First-principles data

| Crystal | Space group | Case | Functional | Result | observed |
|---|---|---|---|---|---|
| HfFeIr2Co2Ga2 | P-4m2 | - | BLYP | net magnetization 0.49 μ_B/atom | - |
| cubic STO | Pm-3m | - | revTPSS | strong optical absorption onset E$_{onset}$ at 10 μm⁻¹ 2.722 eV; optical reflectance for 589 nm light 22.22 %; optical constant n at 589 nm 2.783; extinction coefficient at 589 nm 0.002; optical constant n at 193 nm 1.799; extinction coefficient at 193 nm 0.793 | refractive index 2.4254 (at 560 nm, 293 K) |
| TiTaRe$_{2}$Mo$_{2}$ | Imm2 | superlattice with a 1 + 1 repeat | PBEsol | density of electronic states g(E) within roughly 0.4 eV on either side of the Fermi level 1.054 states/eV per atom | - |
| Hf$_{2}$Ta$_{2}$InGa | P2/c | superlattice with a 2 + 2 repeat | r2SCAN | density 13.00 g/cm3; average nearest-neighbor distance 2.875 Å; lattice constant a 7.565 Å; b 6.411 Å; c-axis lattice parameter 10.23 Å; interaxial angle β in the conventional cell 111.6 degrees | - |
| AgCu$_{2}$I$_{2}$Br$_{2}$ | Cmm2 | superlattice with a 1 + 1 repeat | PBEsol | average volume per atom 28.4 Å³ per atom | - |
| RbKCu2C4 | Pmmm | 2 + 2 superlattice | PET-OMat-S (machine-learned potential) | bulk elastic modulus 31 GPa | - |
| 1T-hafnium ditelluride | P-3m1 | - | r2SCAN+D3(BJ) | second-order elastic constant C$_{33}$ 33.17 GPa; second-order elastic constant C$_{44}$ 13.01 GPa; isotropic Poisson ratio (VRH) 0.192 | - |
| AlGa | Amm2 | superlattice with a 1 + 1 repeat | HSE06 | calculated energy band gap 0.00 eV | - |